First-principles data

As measured, ZnO (P63mc) has a linear thermal expansion coefficient of 4 10⁻⁶/K (average coefficient). According to fully quasi-harmonic phonons in HSE06 (with r²SCAN's k-mesh correction), ZnO has a HSE06 fully quasi-harmonic mean linear CTE at 300 K of 4.9 ppm/°C.
According to HSE, Y<sub>6</sub>IrO<sub>12</sub> in R-3, #148 has a calculated smallest valence-to-conduction band separation at the same k-point of 2.21 eV.
When Zn0.8Mg0.2O (alloy, Fm-3m) is measured, the smallest direct gap is 4.73 eV (film, abstract says band gap). At the HSE level, MgZn4O5 in P3m1 shows a calculated smallest valence-to-conduction band separation at the same k-point of 2.73 eV.
Experimentally, ZnS (F-43m) has a thermal conductivity of 27 W/(m K) (300 K). At the Boltzmann equation in PET-MAD, on a structure that the potential relaxed and DFT didn't level, zincblende ZnS in F-43m, #216 (temperature: 300) shows an average phonon thermal conductivity at 300 K from Boltzmann transport with an ML potential of 44.64 W m-1 K-1, a highest principal lattice thermal conductivity at 300 K from the Peierls–Boltzmann equation with a machine-learned force field of 44.64 W m-1 K-1, a MLIP-BTE phonon thermal conductivity at 300 K, minimised over all directions of 44.64 W m-1 K-1, a lattice thermal conductivity anisotropy ratio κ<sub>max</sub>/κ<sub>min</sub> at 300 K (BTE, machine-learned potential) of 1.00, a mean phonon thermal conductivity κ<sub>ph</sub> at 300 K for isotopically pure material (Boltzmann transport, machine-learned force field) of 51.23 W m-1 K-1 and a mean relative phonon linewidth at 300 K (BTE, machine-learning potential) of 1.84 %.
At the r²SCAN level, TiCoNi<sub>2</sub>H in P4/mmm, #123 shows a volume of 9.4 Å3/atom.
According to r²SCAN, the (103) facet of Li<sub>2</sub>CuIn<sub>2</sub>AlTe<sub>6</sub> in I-42d, #122 has an E<sub>surf</sub> of 0.36 J/m2.
According to r²SCAN, the (111) facet of CuIn<sub>8</sub>O<sub>8</sub> in Fm-3m, #225 has an electron work function of 3.86 eV.
At the Boltzmann equation in r²SCAN+U level, CsV<sub>2</sub>O<sub>5</sub> in P2<sub>1</sub>/c, #14 (temperature: 300) shows a mean phonon Γ/ω (r2SCAN+U, 300 K) of 8.5 %.
According to r²SCAN, the (11-22) facet of Hf<sub>5</sub>Ge<sub>3</sub>N in P6<sub>3</sub>/mcm, #193 has an electron work function of 3.79 eV.
According to r²SCAN+rVV10, MoTeSe in P-3m1 has a ΔH<sub>f</sub> of -0.50 eV per atom.
At the r²SCAN level, Ta3V2Ir5Ge5 in I-4m2 shows a calculated band-gap energy of 0.71 eV.
According to r²SCAN, the (10-2) facet of Mg<sub>6</sub>Pd<sub>3</sub>Sn in C2/c, #15 has an electron work function of 3.89 eV.
According to r²SCAN, the (100) facet of NaSbSe<sub>2</sub> in Fd-3m, #227 has a valence band maximum below the vacuum level of 4.68 eV.
At the GGA-PBEsol level, MgCu<sub>3</sub>H in Pm-3m, #221 shows an ω<sub>log</sub> of 32.7 meV, an intrinsic London penetration depth of 35 nm, a coherence length ξ of the defect-free superconductor of 50 nm, a superconducting gap variation over the Fermi surface of 146 % and an electron–phonon coupling constant times mean square phonon energy of 1483 meV².
At the HSE level, CsIn<sub>5</sub>Te<sub>8</sub> in P2, #3 shows a calculated smallest valence-to-conduction band separation at the same k-point of 1.47 eV.
According to r²SCAN+rVV10, LiBeP in P6<sub>3</sub>mc, #186 (temperature: 300, grain: 20) has a phonon thermal conductivity along the c axis at 300 K from r2SCAN Boltzmann transport calculations of 11.81 W m-1 K-1.
According to r²SCAN+U, CoFeAu<sub>2</sub>O<sub>4</sub> in R-3m, #166 has a shear elastic modulus of 63 GPa and a modulus of elasticity of 167 GPa.
At the Meep, on r²SCAN level, Rh<sub>3</sub>AgIn<sub>4</sub> in P4/mmm, #123 shows a dense-line contrast of the mask of 96.4 % and a mask-induced best-focus difference between two pitches of 6.1 nm.
At the HSE06, on the structure from r²SCAN, of the electrons alone, at long wavelengths level, AlSnF<sub>5</sub> in P2<sub>1</sub>/c, #14 shows a HSE06 birefringence of 0.023 and a n (HSE06) of 1.581.
At the r²SCAN level, Zn<sub>3</sub>MoO<sub>6</sub> in R3, #146 shows a shear elastic modulus of 34 GPa and a modulus of elasticity of 91 GPa.
At the phonons alone in r²SCAN, at 300 K level, Mg<sub>3</sub>Zr<sub>8</sub>N<sub>11</sub> in R-3m, #166 shows a r2SCAN electron mean free path at 300 K of 3.9 nm.
At the the Boltzmann equation for a metal (on r²SCAN's electron-phonon coupling, with PBEsol's spin-orbit correction) level, LuRh<sub>2</sub>In in Fm-3m, #225 (spin-orbit: if heavy) shows a phonon-limited electrical resistivity at 300 K of 13.49 μΩ-cm, a r2SCAN electron-phonon resistivity at 300 K in the lowest-resistivity direction, including any SOC correction of 13.49 μΩ-cm, a ρ<sub>max</sub>/ρ<sub>min</sub> over directions (r2SCAN, SOC-corrected where applicable) of 1.00, an electronic mean free path ℓ at T = 300 K from r²SCAN, with any spin–orbit coupling correction included of 29.5 nm, a Drude relaxation time at 300 K (r2SCAN, with any spin-orbit correction) of 38.0 fs and a r2SCAN resistivity of a square wire of width 8 nm at 300 K, including any spin-orbit correction of 62.5 μΩ-cm.
At the r²SCAN level, ordered CuIn<sub>0.5</sub>Ga<sub>0.5</sub>O<sub>2</sub> in P-3m1, #164 shows a magnetic moment of 0.00 μ_B/atom.
At the r²SCAN level, BaMg(TeO<sub>3</sub>)<sub>2</sub> in Pnma, #62 (temperature: 300) shows a lattice thermal conductivity along the most conductive direction at 300 K (BTE, r2SCAN) of 2.16 W m-1 K-1, an isotropic average of the lattice thermal conductivity tensor at 300 K without isotopic disorder (phonon Boltzmann equation, r2SCAN meta-GGA) of 1.35 W m-1 K-1, a fractional four-phonon contribution to the inverse lifetime of heat-carrying phonons at 300 K from Boltzmann transport theory at the r2SCAN level of 16.0 %, a Λ at κ<sub>cum</sub>/κ<sub>L</sub> = 0.5 (r2SCAN phonon BTE, 300 K) of 14.8 nm, a lattice thermal conductivity along the a axis at 300 K from the Boltzmann transport equation with r2SCAN of 0.97 W m-1 K-1 and a κ<sub>ph</sub>(300 K) parallel to b from the Peierls–Boltzmann equation at the r²SCAN level of 2.16 W m-1 K-1.